First-principles data

* ordered Hf0.5Zr0.5NbN2 [Pmm2]: PET-MAD-S 1.6 (machine-learned potential) V/N 11.2 Å³/atom
* thortveitite-type In2Ge2O7 [C2/m], (110) surface, 10.6 Å film: PBE γ_surf 0.74 J/m²
* NiAl, film, in (110) orientation,, around 14 Å in thickness: PBE lattice constant a 2.893 Å, lattice parameter b 4.091 Å, avg. NN distance rNN 2.479 Å, vertical height h between the lowest and highest atoms 12.45 Å
* ordered Sn0.25Ge0.25Si0.5O2 [Cmmm], neutral antisite Ge on the Si sublattice (Ge_Si), simulation box of 24 atoms: SCAN theoretical largest Eg near the Fermi energy 2.677 eV, theoretical energy gap between occupied and unoccupied states 2.677 eV
* InGa5Te6 [Cm], two-dimensional (2D) nanosheet, thickness of 2 layers: PBEsol+D3(BJ) theoretical direct band gap 1.302 eV
* Al2Ga2SiO8 [C2/m], Sn substituting for Ga, 1 in 4: PET-MAD-S 1.6 (machine-learned potential) substitution energy E_sub 3.52 eV
* rock-salt ZrC [Fm-3m], (110) surface, 6.6 Å film: LDA D(E) averaged from about 0.2 eV below to about 0.2 eV above EF 0.267 states/eV per atom
* KAg2AsO4 [I-42m]: r2SCAN V/N 15.3 Å³/atom [experimental value: volume 15.42 Å³/atom (293 K, diffraction)]
* Hf2TiSnO8 [P2]: r2SCAN (remark: doubtful) conduction-band effective mass 1.30 m_e
* Al2PAs [Pmn21], (110) surface, 10.2 Å film: HSE06@PBE conduction band minimum below the vacuum level 3.49 eV
* tetragonal ZrO2, (100) face, 7.2 Å thin film: PBE (remark: doubtful: it includes the strain energy of another functional's geometry) γ_surf 0.89 J/m² [experimental value: ZrO2 (tetragonal, P42/nmc): mean surface energy 0.9 J/m² (nanostructure, surface enthalpy, nanocrystalline samples, area from XRD crystallite size, oxide melt solution calorimetry)]
* Heusler Co2FeSi, (110) face, 4.0 Å thin film: LDA D(E) averaged from about 0.2 eV below to about 0.2 eV above EF 0.844 states/eV per atom, spin polarization around the Fermi energy -29.99 %, largest single-site spin moment (m_max) 2.789 μ_B